At the r2SCAN level, the cesium rubidium iron oxide CsRb₂FeO₃ (space group C2/m) shows a maximum atom-resolved spin moment of 3.890 Bohr magnetons. At the WC level, the barium calcium iridium oxide Ba₂CaIrO₆ (space group Fm-3m) (remark: not the ground state) shows a maximum atom-resolved spin moment of 1.170 Bohr magnetons. According to PBE+U, MnAlBO₄ (space group Ccc2) has a maximum atom-resolved spin moment of 4.650 Bohr magnetons. According to PBE+U, the titanium vanadium oxide Ti₂V₄O₉ (space group P-3c1) has a maximum atom-resolved spin moment of 2.520 Bohr magnetons. According to PBE+U, the sodium copper vanadium fluoride Na₂CuVF₆ (space group P2₁/c) has a maximum atom-resolved spin moment of 1.900 Bohr magnetons. According to PBEsol, the barium iridium manganese oxide Ba₃IrMn₂O₉ (space group R3m) has a maximum atom-resolved spin moment of 2.238 Bohr magnetons. At the rev-vdW-DF2 level, MnCl₂ (manganous chloride) (space group C2/m) (+1.5% [100]/[010] shear strain) shows a maximum atom-resolved spin moment of 4.401 Bohr magnetons, a strain energy of 0.298 meV atom⁻¹ and a shear stress of 0.288 GPa. At the r2SCAN level, TlVOF₃ (space group P2₁) shows a maximum atom-resolved spin moment of 1.080 Bohr magnetons. According to PBEsol, BaSrMn2O5 (space group Pmc21) (spins ferromagnetic) has a maximum atom-resolved spin moment of 3.945 Bohr magnetons. According to PBE, the vanadium tin sulfide VSnS₄ (space group P-3m1) has a maximum atom-resolved spin moment of 1.107 Bohr magnetons. According to PBE+U, Be₂V₂GeO₇ (space group P-42₁m) has a maximum atom-resolved spin moment of 1.890 Bohr magnetons. According to r2SCAN, Co2Si (space group Fm-3m) (spins alternating (111) planes) has a maximum atom-resolved spin moment of 0.490 Bohr magnetons. At the r2SCAN level, the lanthanum aluminum manganese oxide LaAlMnO₅ (space group P3₁) shows a maximum atom-resolved spin moment of 2.790 Bohr magnetons. According to PBE, Cr3Ru3B (space group Fd-3m) has a maximum atom-resolved spin moment of 0.000 Bohr magnetons. According to r2SCAN, FeP2F12 (space group I-42d) has a maximum atom-resolved spin moment of 3.750 Bohr magnetons. At the r2SCAN level, the strontium chromium iron oxide Sr₃CrFeO₆ (space group R-3c) shows a maximum atom-resolved spin moment of 4.050 Bohr magnetons. According to LDA, PdCrO2 (space group C2/m) has a maximum atom-resolved spin moment of 2.467 Bohr magnetons. Experiment gives PdCrO2 (R-3m) an ordered moment of 2.2 μB (for Cr, at 2 K, by neutron diffraction, on a single crystal). At the r2SCAN level, the strontium niobium vanadium oxide SrNb₂V₂O₁₁ (space group R-3m) shows a maximum atom-resolved spin moment of 0.000 Bohr magnetons. According to PBE, YCrO₃ (yttrium orthochromite) (space group R-3c) (ε_biax = -1.5% in the (0001) plane, all other strains zero) has a maximum atom-resolved spin moment of 2.599 Bohr magnetons, a strain energy of 8.419 meV atom⁻¹ and a mean in-plane stress σ_∥ (positive = tensile) of -7.909 GPa. Measurements on unstrained YCrO3 (orthorhombic perovskite, Pnma) find an ordered moment of 2.45 μB (for Cr, 12 K, neutron powder diffraction). At the PBE level, the niobium chromium phosphide Nb₂CrP (space group C2) shows a maximum atom-resolved spin moment of 1.020 Bohr magnetons. At the PBE level, the vanadium titanium niobium oxide VTiNbO₆ (space group Cm) (ε_biax = +3% in the (001) plane, all other strains zero) shows a maximum atom-resolved spin moment of 1.697 Bohr magnetons, a strain energy of 23.28 meV atom⁻¹ and a mean in-plane stress σ_∥ (positive = tensile) of 10.31 GPa. At the r²SCAN+rVV10 level, goethite (HFeO2) (space group Pnma) (spins alternating (010) planes) shows a maximum atom-resolved spin moment of 4.007 Bohr magnetons. Experimentally, HFeO2 (α (goethite), Pnma) has an ordered moment of 4 μB (for Fe). According to PBE, intermetallic CoAuIn₂ (space group Cmmm) (remark: doubtful) has a maximum atom-resolved spin moment of 1.165 Bohr magnetons. According to r2SCAN, MgVF5 (space group C2/c) has a maximum atom-resolved spin moment of 1.870 Bohr magnetons.